Simulation summary

Within hybrid DFT (HSE06), wurtzite AlN with Ga on 8.33% of the cation sites and La on 8.33% of the cation sites (stress-free, one quasi-random Al40Ga4La4N48 cell) (remark: not checked against measurements) is found to have an a-axis lattice parameter of 3.182 Å and a cell parameter c of 5.096 Å.

wurtzite Al0.75Sc0.25N with Ca on 2.08% of the cation sites and Zr on 2.08% of the cation sites (stress-free, one quasi-random Al34Sc12ZrCaN48 cell) was studied in r²SCAN+rVV10 (remark: not checked against measurements), where its a-axis lattice parameter equals 3.244 Å and its cell parameter c equals 5.022 Å.

rock salt-type GaN:B (2.08% of cations) (stress-free, one quasi-random Ga47BN48 cell) was studied in r²SCAN+rVV10 (remark: not checked against measurements), where its a-axis lattice parameter equals 4.214 Å.

B2 ScRu (Pm-3m) was studied in DFT (r2SCAN), where its a-axis length equals 3.193 Å. In experiments on ScRu (Pm-3m), a = 3.203 Å (experimental lattice constant quoted from earlier work).

rutile TiO2 with 1 Mg for Ti and 1 O vacancy in 8 formula units (lowest arrangement found, (001) film at +2% biaxial strain, space group Cm, the ideal rutile cell's axes a ≤ b) was studied in r²SCAN+rVV10 (remark: not checked against measurements), where its cell length a equals 4.691 Å, its unit-cell dimension b equals 4.691 Å, its unit-cell edge length c equals 2.946 Å, its volume per formula unit equals 32.41 Å3 and its max. cell-angle deviation from 90° equals 1.5 deg.

Within DFT-PBEsol, zinc blende GaN co-doped with 8.33% Ca and 4.17% Ta on the cation sites (stress-free, one quasi-random Ga42Ca4Ta2N48 cell) (remark: not checked against measurements) is found to have an a-axis lattice parameter of 4.573 Å.

Within DFT (r2SCAN), AlN:B (layered hexagonal, planarity enforced, 8.33% of cation sites, adjacent (0001) planes filled sequentially) (stress-free, Al44B4N48 cell) (remark: not checked against measurements) is found to have an a-axis lattice parameter of 3.234 Å and a cell parameter c of 4.228 Å.

Within DFT-PBEsol, barium-doped ZrO2 in the polar Pca2_1 phase, Ba on 3.12% of cation sites with compensating V_O on 1.56% of O sites ((001) film at +1% biaxial strain, one quasi-random Zr31BaO63 cell) (remark: not checked against measurements) is found to have an a-axis lattice parameter of 5.329 Å, a cell length b of 5.103 Å and a cell parameter c of 5.066 Å.

Within DFT (r2SCAN), layered hexagonal (held flat) AlN with La on 16.7% of the cation sites (stress-free, one quasi-random Al40La8N48 cell) (remark: not checked against measurements) is found to have an a-axis lattice parameter of 3.448 Å and a cell parameter c of 4.518 Å.

Within DFT (r2SCAN), LaOs2 (P63/mmc) is found to have an a-axis length of 5.340 Å and a cell parameter along the c axis of 9.318 Å. Experimentally, LaOs2 (P63/mmc) has a = 5.419, c = 9.083 Å (MgZn2 type (C14)).

Within DFT (r2SCAN), polar orthorhombic (Pca21) Hf0.5Zr0.5O2 with Ge on 6.25% of the cation sites ((111) film at 0% biaxial strain, one quasi-random Hf15Zr15Ge2O64 cell) (remark: not checked against measurements) is found to have an a-axis lattice parameter of 5.309 Å, a cell length b of 5.021 Å and a cell parameter c of 5.059 Å.

Within r²SCAN+rVV10, (Be + Sb)-doped rutile TiO2 (8-f.u. cell, Ti sites substituted with 1 Be and 2 Sb) (lowest arrangement found, stress-free, space group P1, the ideal rutile cell's axes a ≤ b) (remark: not checked against measurements; the rutile cell is partly reconstructed) is found to have a cell length a of 4.596 Å, a unit-cell dimension b of 4.702 Å, a unit-cell edge length c of 2.959 Å, a volume per formula unit of 31.97 Å3 and a max. cell-angle deviation from 90° of 0.5 deg.